Simulation summary

ferroelectric NaNO2 (at 10 GPa) was studied in PBEsol, where its lowest optical-branch frequency at the BZ center (negative for an imaginary mode) equals 190.2 1/cm. Within GFN1-xTB (tight binding), In2AlP2As in I-4m2 (-0.8% biaxial strain in the (001) plane) is found to have a lowest optical-branch frequency at the BZ center (negative for an imaginary mode) of 30.62 1/cm. Within N12, AgAlSiS4 in I-4 is found to have a lowest optical-branch frequency at the BZ center (negative for an imaginary mode) of 66.14 1/cm, a mean high-frequency relative permittivity of 5.008, an orientationally averaged refractive index in the long-wavelength limit of 2.238 and an optical anisotropy Δn (ne − no) of -0.008. Within PBEsol, CsLiCdO2 in C2/m is found to have a lowest optical-branch frequency at the BZ center (negative for an imaginary mode) of 26.05 1/cm, a mean high-frequency relative permittivity of 4.274 and an orientationally averaged refractive index in the long-wavelength limit of 2.067. Within PBEsol, ordered Cd0.25Mg0.75Se0.75Te0.25 in R3m is found to have a lowest optical-branch frequency at the BZ center (negative for an imaginary mode) of 49.72 1/cm, a mean high-frequency relative permittivity of 5.626 and an orientationally averaged refractive index in the long-wavelength limit of 2.372. Na2GeN2 in I4/mmm (+0.75% biaxial strain in the (100) plane) was studied in CHGNet 0.3.0 (machine-learned potential), where its lowest optical-branch frequency at the BZ center (negative for an imaginary mode) equals -179.0 1/cm. CdSnAsSb in R3m was studied in PBEsol, where its lowest optical-branch frequency at the BZ center (negative for an imaginary mode) equals 35.17 1/cm. Within PBEsol, Si-III (at 4.5 GPa) (remark: metallic, and in good metals electrons carry most of the heat; the lattice part leaves out scattering by electrons, so may be too high) is found to have a lowest optical-branch frequency at the BZ center (negative for an imaginary mode) of 138.8 1/cm, a direction-averaged lattice contribution to the thermal conductivity at 300 K of 8.719 W/(m·K) and an average κL at 300 K (isotopically pure) of 8.789 W/(m·K). Measurements on Si (Ia-3) at ambient pressure find a thermal conductivity of 20 W/(m K) (polycrystal, 300 K, measured total). ordered Cd0.25Hg0.75Te in I-42m (+6.75% shear strain between [001] and [110]) was studied in PBEsol, where its lowest optical-branch frequency at the BZ center (negative for an imaginary mode) equals 20.29 1/cm. KCoTe2 in R3m was studied in LDA, where its lowest optical-branch frequency at the BZ center (negative for an imaginary mode) equals 92.78 1/cm. Within PET-OMat-S (machine-learned potential), ordered BaMg0.25Zn0.75Ge in I-42m is found to have a lowest optical-branch frequency at the BZ center (negative for an imaginary mode) of 58.05 1/cm. Within HSE06, LiLa2FeO6 in R-3 (remark: not the ground state) is found to have a lowest optical-branch frequency at the BZ center (negative for an imaginary mode) of 55.42 1/cm. LiRhF4 in Cmmm (+2.4% uniaxial strain along [010]) was studied in HSE06, where its lowest optical-branch frequency at the BZ center (negative for an imaginary mode) equals 69.72 1/cm. ScAg2Ga2 in I4/mmm was studied in HSE12s, where its lowest optical-branch frequency at the BZ center (negative for an imaginary mode) equals 77.16 1/cm. RbGaH4 in F-43m (+1% biaxial strain in the (111) plane) was studied in r2SCAN+D3(BJ)-ATM, where its lowest optical-branch frequency at the BZ center (negative for an imaginary mode) equals 54.89 1/cm, its mean high-frequency relative permittivity equals 2.545, its orientationally averaged refractive index in the long-wavelength limit equals 1.595 and its optical anisotropy Δn (ne − no) equals 0.001. Within PBEsol+U, ordered Cd0.5Mg0.5O in P63/mmc is found to have a lowest optical-branch frequency at the BZ center (negative for an imaginary mode) of -150.5 1/cm.